Computed values

CdMg2S2Se (space group Cmc2_1) / PBEsol / theoretical energy band gap: 2.28 eV
AgGaTe2 (space group P21/c) / PBEsol / atomic volume: 28.8 Å^3/atom; vs measured: AgGaTe2 (I-42d): volume = 29.51 Å³/atom (diffraction)
AlAg4Sc5 (space group P4/mmm), (110) surface plane, film thickness 4.8 Å / LDA (remark: doubtful: it includes the strain energy of another functional's geometry) / γ_surf: 1.41 J/m²
Ru2TaTi3 (space group P4/mmm), Nb-for-Ta substitution, 1/4 substitution / PBEsol / energy of substitution: 0.00 eV
HfCu2SSe2 (space group C2/m) / r2SCAN / theoretical smallest valence-to-conduction band gap at the same k-point: 0.899 eV
In2NiCa, (001)-oriented film, thickness: approx. 8 Å / vdW-DF3-opt2 / theoretical energy band gap: 0.00 eV
Cu2CdSnSTe3 (space group Cm), Bi substituting for Te (site 2 of 2), 1 in 12 / r2SCAN+rVV10 / energy of substitution: 1.33 eV
Cu2LiKBr4 (space group I222), (001) surface plane, film thickness 8.3 Å / PBEsol / E_vac − E_CBM: 3.05 eV
MnRhP (space group Pnma), (010) surface, 5.4 Å film / r2SCAN / magnetic moment: 1.34 μ_B/atom
V3Cr (space group Immm), (010) surface, 4.1 Å film / r2SCAN / electron work function: 4.70 eV
Ga3Ni9BC2 (space group P-3m1) / PBEsol+DMFT / largest persistent d-electron local moment in the paramagnet: 0.049 Bohr magnetons / maximum short-time (τ = 0) d-shell moment: 1.039 Bohr magnetons / ratio of the quasiparticle effective mass to the band mass: 1.234
Zn4Au5Ti (space group P4/mmm) / r2SCAN (remark: doubtful: two programs disagree under PBEsol) / magnetic moment: 0.10 μ_B/atom
OsLaRa2O6 (space group Fm-3m), (110) surface plane, film thickness 6.1 Å / HSE06 (remark: not the ground state) / maximum spin magnetic moment on a single atom: 1.463 Bohr magnetons
Be2MgZnGe4N8 (space group Pm) / SevenNet-0 (machine-learned potential) / B0: 168 GPa
Ti4La3SrO12 (space group Pmm2), neutral La vacancy (site 1 of 3), 40-atom supercell / MS-B86bl / density of states within about 0.4 eV of the Fermi energy: 0.273 states/eV per atom
Ni3PtCo3Fe (space group R-3m), neutral Fe vacancy, 32-atom supercell / PBEsol / density of states within about 0.4 eV of the Fermi energy: 1.179 states/eV per atom / spin polarization P close to the Fermi level: -56.73 % / maximum spin magnetic moment on a single atom: 2.880 Bohr magnetons